Compound & Symmetry & Case & Functional & Result & observed \\
\hline
Al1 Cs2 S4 Sc1 & I-4, No. 82 & - & r²SCAN+rVV10 & theoretical density 3.16 g/cm3; cohesive energy 4.40 eV atom⁻¹ & - \\
MoO3 & Ima2 & - & DD-r²SCANH with spin-orbit coupling & theoretical energy gap 1.21 eV & MoO3 (orthorhombic layer structure, Pbnm, Pnma): band gap 3.05 eV (298 K) \\
CsTaSe$_3$ & P6$_3$/mmc & - & hybrid DFT (HSE06) & average volume per atom 31.7 Å3/atom & - \\
CdAs$_2$Te$_2$ & C222$_1$ & - & DFT (r2SCAN) & average volume per atom 33.6 Å3/atom & - \\
NiBN & R3m & - & DFT (r2SCAN) & average volume per atom 7.6 Å3/atom & - \\
cobalt(III) fluoride & Pnma & element: Co & PBEsol+U+V (U and V by linear response) & fundamental gap from Hubbard-corrected PBEsol (PBEsol+U+V) 3.68 eV & - \\
AgScP$_2$Se$_6$ & P$\bar{3}$1c & - & hybrid DFT (HSE06) & theoretical smallest direct band-gap energy E$_g$,dir 2.49 eV & - \\
CsAg$_2$Sc$_3$Te$_6$ & C2/m & - & HSEsol & theoretical smallest direct band-gap energy E$_g$,dir 1.25 eV; theoretical density 5.66 g/cm3; ΔE vs. competing phases -4 meV atom⁻¹ & - \\
Zn$_2$GeSe$_4$ & Fd$\bar{3}$m & - & DFT (r2SCAN) & theoretical density 5.62 g/cm3; ΔE vs. competing phases 230 meV atom⁻¹; cohesive energy 2.81 eV atom⁻¹; density of states at the Fermi level 0.20 per eV per atom & - \\
La$_3$Sn$_3$Ge$_2$ & Cmcm & - & DFT (r2SCAN) & theoretical density 6.99 g/cm3; cohesive energy 4.42 eV atom⁻¹; density of states at the Fermi level 0.657 per eV per atom & - \\
B2 manganese monoxide & - & - & r²SCAN+U & magnetic moment 0.00 μB per atom & - \\
YB2C2 & I4/mcm & - & DFT (r2SCAN) & theoretical density 4.37 g/cm3; ΔE vs. competing phases 13 meV atom⁻¹; cohesive energy 6.87 eV atom⁻¹; density of states at the Fermi level 0.15 per eV per atom & - \\
Sr$_2$Sb$_2$O$_2$S$_3$ & C2 & - & DD-r²SCANH with spin-orbit coupling & offset of the lowest direct gap above the band gap computed with DD-r²SCANH 0.06 eV & - \\
Sc$_2$NiAl$_2$Si$_4$ & I4/mmm & - & DFT (r2SCAN) & ΔE$_f$ -0.25 eV atom⁻¹ & - \\
Cs$_2$MnSnTe$_4$ & I$\bar{4}$2m & - & DFT (r2SCAN) & ΔE$_f$ -0.82 eV atom⁻¹ & - \\
TbCoH$_3$ & Pm$\bar{3}$m & - & DFT (PBE) & theoretical density 8.45 g/cm3; ΔE vs. competing phases 49 meV atom⁻¹; density of states at the Fermi level 0.42 per eV per atom & - \\
LuBeSi & P63/mmc & - & DFT (r2SCAN) & average volume per atom 16.2 Å3/atom & - \\
RbSb & P2$_1$/c & - & r²SCAN+rVV10 & magnetic moment 0.00 μB per atom & - \\
Tl2Pt3S4 & P2/m & - & r²SCAN+rVV10 & ΔE$_f$ -0.47 eV atom⁻¹ & - \\
Ba4Fe3ZrO12 & Im-3 & - & r²SCAN+U & ΔE$_f$ -2.54 eV atom⁻¹ & - \\
CsEuI$_2$Br & P4/mbm & - & r²SCAN+rVV10 & theoretical density 4.45 g/cm3; ΔE vs. competing phases 49 meV atom⁻¹; cohesive energy 3.46 eV atom⁻¹ & - \\
CaPt4Ga2 & I4/mcm & no spin & DFT (r2SCAN) & theoretical energy gap 0.00 eV & - \\
orthorhombic EuCoO$_3$ & - & - & DFT (r2SCAN) & ΔE$_f$ -2.25 eV atom⁻¹ & - \\
mercuric selenide & I4$_1$/acd & - & r²SCAN+rVV10 & magnetic moment 0.00 μB per atom & - \\
LiGdSi & P$\bar{6}$2m & - & DFT (PBE) & bulk modulus B$_0$ 58 GPa & - \\
Ca$_2$BC$_2$N$_2$(CN) & Imm2 & - & DFT (r2SCAN) & ΔE$_f$ -0.35 eV atom⁻¹ & - \\
Y$_4$Cu$_3$Ga$_2$Ge$_3$ & P$\bar{6}$m2 & - & DFT (PBE) & magnetic moment 0.00 μB per atom & - \\
potassium metaphosphate & R3m & - & DD-r²SCANH & offset of the lowest direct gap above the band gap computed with DD-r²SCANH 0.10 eV & - \\
CaCuFe$_2$O$_5$ & Cmcm & - & DFT (r2SCAN) & magnetic moment 0.00 μB per atom & - \\
UMoIr$_6$ & P4/mmm & - & DFT (r2SCAN) & average volume per atom 15.5 Å3/atom & - \\
sodium hexafluorophosphate & R$\bar{3}$ & - & G₀W₀@r²SCAN & offset of the lowest direct bandgap above the fundamental bandgap in one-shot GW before excitonic corrections 0.08 eV & - \\
BaNi$_2$(PO$_4$)$_2$ & R$\bar{3}$ & - & r²SCAN+U & maximum on-site magnetic moment 1.72 μ_B; net magnetization 0.00 T; E(lowest non-FM order) − E(FM) -6 meV per magnetic atom & ordered moment 2 μB (for Ni, 4.2 K, neutron diffraction) \\